r2SCAN run on CuAu-ordered InGaSb2 (space group P-4m2), +5.4% shear strain between [100] and [001] (remark: without LO-TO splitting) finished: highest Γ-point phonon frequency = 209 1/cm
PBE0@PBE run on Ca4Bi2O (space group I4/mmm), -1.5% uniaxial strain along [001] finished: calculated Eg (direct) = 2.586 eV
PBEsol run on Li2NbBiO6 (space group #146), +4.5% biaxial strain in the (0001) plane, other dimensions held finished: electron effective mass m* = 0.64 m₀
PET-MAD-S 1.6 (machine-learned potential) run on monoclinic ZrO2, +1.5% biaxial strain in the (001) plane finished: mean atomic volume = 12.0 Å³/atom [lab value: unstrained ZrO2 (P21/c): volume = 11.74 Å³/atom (diffraction)]
MEAM (force field) run on SiC (space group #166) finished: bulk modulus B = 144 GPa [lab value: SiC (zinc-blende (B3, 3C), F-43m): bulk modulus = 228 GPa (powder, 300 K, in situ synchrotron XRD)]
GFN1-xTB (tight binding) run on wurtzite GaAs (space group #186) finished: mean atomic volume = 24.1 Å³/atom [lab value: GaAs (F-43m): volume = 22.59 Å³/atom (diffraction)]
PBE run on Mn2FePd9 (space group #123) finished: mean atomic volume = 15.0 Å³/atom
PBE run on ordered Sn0.25Ge0.75Se (space group #2) finished: direction-averaged hole mass mh (harmonic mean) = 0.332 m₀
PBE run on rutile TiO2 (space group P42/mnm), +3% biaxial strain in the (001) plane, other dimensions held (remark: doubtful) finished: electron effective mass m* = 0.88 m₀ [lab value: unstrained TiO2 (anatase, I41/amd): electron mass = 1 m_e (single crystal)]
PBEsol run on Cu4OS (space group #215), +2% uniaxial strain along [111] finished: E_strain = -0.062 meV per atom, uniaxial stress (tension positive) = -0.081 GPa
PBEsol run on Cs2AgScCl6 (space group P4/mmm) finished: a = 5.102 angstrom, c = 10.90 angstrom, D_calc = 3.694 g cm⁻³, ⟨dNN⟩ = 2.688 angstrom, d_min(Sc–first shell) = 2.405 angstrom, first-shell Sc bond distance (max.) = 2.551 angstrom
PBEsol run on In2AuCl3 (space group #164), at 1.5 GPa finished: calculated Eg (direct) = 1.055 eV